First-principles data

Ta4HfC5 [C2/m, #12], sheared by +1.5% between the [010] and [001] axes by PET-OMAD-S (machine-learned potential) → elastic strain energy 1.662 meV atom⁻¹, stress in shear 3.185 GPa
Ru6GeSi [R-3m, #166] by LAK (remark: doubtful: it includes the strain energy of another functional's geometry) → formation energy 0.07 eV/atom
NbAs [I41md, #109], at the lattice parameters of NbP by DFT (PBE) → K0 246 GPa; vs measured: NbAs (tetragonal, I41md): bulk modulus = 180 GPa (high-pressure XRD)
W2S3Se [P3m1, #156] by PBE+D3(BJ) → hole effective mass (harmonic mean over directions) 0.678 mₑ
HfS2 [P42/nmc, #137] by revPBE → theoretical minimum direct band gap 0.754 eV
tetragonal SnSrO3, +1.5% (100) biaxial strain by DFT (PBEsol) → electron band mass 0.29 mₑ
ZrTiSrBaO6 [F-43m, #216] by HSE06 hybrid DFT → theoretical band-gap energy 3.89 eV
Sb2Te3, sheet, +2% uniaxial strain in its plane, at right angles to a shortest lattice vector by DFT-LDA → theoretical band-gap energy 0.74 eV